With r2SCAN+rVV10 shifted to the HSE06 gap, we obtain for C14H30N2O14 in P-1, triclinic a static refractive index n(0) of 1.57, a high-frequency dielectric constant of 2.48, an optical constant n at 589 nm of 1.59, a long-wavelength Δn of 0.044, a birefringence Δn at 589 nm of 0.047 and an Abbe number (ν_d) of 69.

With r2SCAN+rVV10 shifted to the HSE06 gap, we obtain for Ba8Sb5Cl in I-4 a static refractive index n(0) of 2.93, a high-frequency dielectric constant of 8.60, an optical constant n at 589 nm of 4.43, a long-wavelength Δn of 0.092, a birefringence Δn at 589 nm of 0.208 and an E_onset (direct absorption, α = 1/μm) of 1.51 eV.

Calculations on Rb2SnI2Br2 in I4/mmm, tetragonal with r2SCAN+rVV10 shifted to the HSE06 gap yield a static refractive index n(0) of 2.20, a high-frequency dielectric constant of 4.84, an optical constant n at 589 nm of 2.20, a long-wavelength Δn of 0.202, a birefringence Δn at 589 nm of 0.003 and an E_onset (direct absorption, α = 1/μm) of 1.44 eV.

Calculations on nesquehonite (MgCO3·3H2O) with r2SCAN+rVV10 shifted to the HSE06 gap yield a static refractive index n(0) of 1.50, a high-frequency dielectric constant of 2.24, an optical constant n at 589 nm of 1.51, a long-wavelength Δn of 0.113, a birefringence Δn at 589 nm of 0.117 and an Abbe number (ν_d) of 79. Experiment gives MgCO3·3H2O (P21/c) a refractive index of 1.501 (nesquehonite, at 589 nm, single listed value).

With r2SCAN+rVV10 shifted to the HSE06 gap, we obtain for C8H10N2 in P21/c, monoclinic a static refractive index n(0) of 1.65, a high-frequency dielectric constant of 2.71, an optical constant n at 589 nm of 1.66, a long-wavelength Δn of 0.233, a birefringence Δn at 589 nm of 0.247 and an Abbe number (ν_d) of 59.

With r2SCAN+U shifted to the HSE06 gap, we obtain for Cr4OF11 in C2, monoclinic a static refractive index n(0) of 1.76, a high-frequency dielectric constant of 3.11, an optical constant n at 589 nm of 1.85, a long-wavelength Δn of 0.324, a birefringence Δn at 589 nm of 0.471 and an E_onset (direct absorption, α = 1/μm) of 2.96 eV.

With r2SCAN+rVV10 shifted to the HSE06 gap, we obtain for K3Na2GaBr6 in C2/m, monoclinic a static refractive index n(0) of 1.76, a high-frequency dielectric constant of 3.11, an optical constant n at 589 nm of 1.81, a long-wavelength Δn of 0.016, a birefringence Δn at 589 nm of 0.018 and an Abbe number (ν_d) of 24.

With r2SCAN+rVV10 shifted to the HSE06 gap, we obtain for NaTl2AlBr6 in P-3m1, trigonal a static refractive index n(0) of 1.94, a high-frequency dielectric constant of 3.76, an optical constant n at 589 nm of 1.99, a long-wavelength Δn of 0.050, a birefringence Δn at 589 nm of 0.060 and an Abbe number (ν_d) of 24.

With r2SCAN shifted to the HSE06 gap, we obtain for trigermanium tetranitride in I-43d, cubic a static refractive index n(0) of 2.19, a high-frequency dielectric constant of 4.80, an optical constant n at 589 nm of 2.25, an Abbe number (ν_d) of 29, an E_onset (direct absorption, α = 1/μm) of 3.49 eV and a calculated excess of the optical onset over the energy gap of 0.07 eV. In experiments on Ge3N4 (Fd-3m), the refractive index is 2.4 (Brillouin scattering combined with laser ultrasonics).

With r2SCAN+rVV10 shifted to the HSE06 gap, we obtain for CsKNa2Te2 in P4mm a static refractive index n(0) of 2.05, a high-frequency dielectric constant of 4.20, an optical constant n at 589 nm of 2.19, a long-wavelength Δn of 0.021, a birefringence Δn at 589 nm of 0.024 and an Abbe number (ν_d) of 9.2.

With r2SCAN+rVV10 shifted to the HSE06 gap, we obtain for cupric selenite in P21/m, monoclinic a static refractive index n(0) of 1.94, a high-frequency dielectric constant of 3.77, an optical constant n at 589 nm of 1.99, a long-wavelength Δn of 0.079, a birefringence Δn at 589 nm of 0.081 and an Abbe number (ν_d) of 23.

Calculations on BaAg2Se2 in C2/c with r2SCAN+rVV10 shifted to the HSE06 gap yield a static refractive index n(0) of 2.54, a high-frequency dielectric constant of 6.44, an optical constant n at 589 nm of 2.82, a long-wavelength Δn of 0.165, a birefringence Δn at 589 nm of 0.321 and an E_onset (direct absorption, α = 1/μm) of 2.26 eV.